r2SCAN run on Na4H2O2BrCl [Pm], -3% uniaxial strain along [010], other dimensions held (remark: without LO-TO splitting) finished: highest Γ-point phonon frequency = 3766 cm⁻¹
BEEF-vdW run on Ga2BiSbO8 [Cmmm, #65] (remark: without LO-TO splitting) finished: highest Γ-point phonon frequency = 701 cm⁻¹
MACE-MPA-0 (machine-learned potential) run on Ta4Nb4MnFe [Cmmm, #65], +1.6% [010] uniaxial strain (remark: without LO-TO splitting) finished: highest Γ-point phonon frequency = 244 cm⁻¹
HSE06 run on KIF2 [P63/mmc, #194], biaxially strained by +3% in the (10-10) plane (remark: without LO-TO splitting) finished: highest Γ-point phonon frequency = 467 cm⁻¹
r2SCAN run on Nb2FePtSn2 [I-42d], +3% biaxial strain in the (100) plane (remark: without LO-TO splitting) finished: highest Γ-point phonon frequency = 255 cm⁻¹
r2SCAN run on In4GaPSb4 [R3m] (remark: without LO-TO splitting) finished: highest Γ-point phonon frequency = 301 cm⁻¹
r2SCAN run on GaAl3N2Sb2 [P3m1] (remark: without LO-TO splitting) finished: highest Γ-point phonon frequency = 727 cm⁻¹
PBEsol run on VPt3 [Pm-3m], +2% uniaxial strain along [111], other dimensions held (remark: without LO-TO splitting) finished: highest Γ-point phonon frequency = 183 cm⁻¹
PBEsol run on Cu2ZnSiO4 [I-4, #82] (remark: without LO-TO splitting) finished: highest Γ-point phonon frequency = 842 cm⁻¹
PET-OMat-S (machine-learned potential) run on rock-salt ZnSe, +3% (001) biaxial strain, out-of-plane dimension fixed (remark: without LO-TO splitting) finished: highest Γ-point phonon frequency = 24 cm⁻¹; vs measured: unstrained ZnSe (zincblende, F-43m): highest zone-centre phonon = 207 cm⁻¹ (Raman scattering)
r2SCAN run on Pb5Se7 [C2/m, #12], constrained to the Sn5Se7 lattice (remark: without LO-TO splitting) finished: highest Γ-point phonon frequency = 162 cm⁻¹
PBEsol run on PbSi3Ge4 [R3m, #160], biaxially strained by -2.25% in the (0001) plane (remark: without LO-TO splitting) finished: highest Γ-point phonon frequency = 394 cm⁻¹